DFT results

Experiment gives InSe (P63/mmc) a band gap of 1.34 eV (as the energy of the lowest free exciton, at 17 K, by optical absorption, on a single crystal). According to GW (G0W0 from PBE), beta-InSe (shear strain of +2.4% between the [1-100] and [11-20] directions) has a computed E<sub>gap</sub> of 1.2 eV.
At the HSE06 level, the silver bismuth gallium sulfide Ag<sub>2</sub>BiGaS<sub>4</sub> (space group I-42m, tetragonal) (using the Ag<sub>2</sub>InGaS<sub>4</sub> cell parameters) shows a computed E<sub>gap</sub> of 1.3 eV.
At the DD-PBE0 level, ordered Na<sub>0.25</sub>Li<sub>0.75</sub>NbO<sub>3</sub> (space group Im-3m, cubic) shows a computed E<sub>gap</sub> of 3.0 eV.
At the optB88-vdW level, the scandium hafnium gold silicide ScHfAu<sub>4</sub>Si<sub>2</sub> (space group Amm2, orthorhombic) (-2.4% isotropic strain within the (001) plane) shows a computed E<sub>gap</sub> of 0.0 eV.
At the HSE06 level, the Pt-Cu-Zn compound Pt<sub>2</sub>CuZn (space group Cmmm, orthorhombic) shows a computed E<sub>gap</sub> of 0.0 eV.
At the HSE06 level, Sc2RhCu (space group Fm-3m) shows a computed E<sub>gap</sub> of 0.0 eV.
Experiment gives unstrained Ga2S3 (Cc) a band gap of 3.2 eV. At the HSE06 level, the gallium sulfide Ga<sub>2</sub>S<sub>3</sub> (space group Cm, monoclinic) (+1.6% [001] uniaxial strain) shows a computed E<sub>gap</sub> of 2.6 eV.
In the lab, MgO (Fm-3m) shows a band gap of 7.8 eV. According to optPBE-vdW, the magnesium oxide MgO has a computed E<sub>gap</sub> of 4.7 eV.
At the GGA-PBEsol level, ordered Ba<sub>0.5</sub>Sr<sub>0.5</sub>Se<sub>0.75</sub>Te<sub>0.25</sub> (space group I4/mmm, tetragonal) (at 4 GPa) shows a computed E<sub>gap</sub> of 1.4 eV.
According to HSE06, the lanthanum oxide La<sub>4</sub>O<sub>3</sub> (space group I4/mmm, tetragonal) (-1% isotropic strain within the (001) plane) has a computed E<sub>gap</sub> of 0.0 eV.
At the HSE06 level, BeCd2Te2Se (space group Cm) shows a computed E<sub>gap</sub> of 1.6 eV.
According to evGW0@r2SCAN, the silver indium tin telluride AgInSnTe<sub>4</sub> (space group I-4, tetragonal) has a computed E<sub>gap</sub> of 1.5 eV.
According to PBE0, ordered CsK<sub>0.5</sub>Rb<sub>0.5</sub>S<sub>3</sub> (space group Cm, monoclinic) has a computed E<sub>gap</sub> of 3.3 eV.
At the vdW-DF-C09 level, the Ta-Pt-Pd compound TaPt<sub>2</sub>Pd (space group Pmmn, orthorhombic) (+1.6% isotropic strain within the (001) plane) shows a computed E<sub>gap</sub> of 0.0 eV.
At the HSE06 level, GaB<sub>2</sub>NAs<sub>2</sub> (space group P3m1, trigonal) shows a computed E<sub>gap</sub> of 0.8 eV.
According to revM06, Al<sub>3</sub>BNP<sub>3</sub> (space group Cm, monoclinic) (+2% isotropic strain within the (010) plane) has a computed E<sub>gap</sub> of 2.1 eV.